1. chalcopyrite CuAlSe2 (I-42d): AFQMC on the volume (with the RPA's size correction) AFQMC equilibrium volume 21.66 Å3/atom, relative AFQMC correction to the equilibrium volume 1.4 %, auxiliary-field QMC bulk modulus B 72 GPa; vs measured: volume 21.54 Å³/atom (diffraction), bulk modulus 84 GPa (chalcopyrite)
2. (023)-oriented Ti4SiC2 surface (Cmcm): r²SCAN surface energy per unit area 2.33 J m-2
3. SrTa2N4 (Cmcm): r²SCAN ΔEf -1.31 eV/atom
4. Bi2Sn2S5 (P-3m1): r²SCAN+rVV10 net spin moment 0.00 μ_B/atom
5. Co4Ni3 (I4/mmm): r²SCAN bulk elastic modulus 216 GPa
6. RbSn3As3 (Pnma): r²SCAN+rVV10 bulk elastic modulus 24 GPa
7. CuMnO2 (C2/m): r²SCAN+U mean atomic volume 11.6 Å3/atom; vs measured: volume 11.38 Å³/atom (diffraction)
8. Na3GdCl6 (R-3): r²SCAN+rVV10 ΔEf -2.34 eV/atom
9. Mg(BF4)F (C2/c): r²SCAN modulus of rigidity 25 GPa, elastic modulus 60 GPa
10. Sr4Nb3O10 (I4/mmm): r²SCAN mean atomic volume 13.8 Å3/atom
11. Fe8Ga (R-3): r²SCAN highest magnetic moment on any atom 2.78 μ_B, net magnetization 2.22 T, magnitude of the spin polarization at the Fermi level 34 %, min(E_non-FM) − EFM 263 meV per magnetic atom
12. ZrRh6Ge3P (P-6m2): the RPA on formation and cohesion (on r²SCAN's orbitals) (remark: from hcp Zr) ΔEf^RPA -0.70 eV/atom
13. hexagonal YMnO3 (P6_3cm): r²SCAN modulus of rigidity 77 GPa, elastic modulus 201 GPa
14. V2O3 (Ia-3): HSE highest magnetic moment on any atom 1.54 μ_B, net magnetization 0.00 T, min(E_non-FM) − EFM -12 meV per magnetic atom; vs measured: ordered moment 0.4 μB (cubic bixbyite, for V, 4 K, neutron powder diffraction)
15. NaGdTi2O6 (Pmn2_1): r²SCAN+DMFT at 600 K, paramagnetic largest DMFT instantaneous local moment m_inst along the spin quantisation axis 1.14 μ_B, largest dynamically screened local magnetic moment along a single axis in the paramagnetic phase (DMFT) 0.00 μ_B
16. (001)-oriented Sr5FeMo4O15 surface (C2/m): r²SCAN E_vac − EF 3.34 eV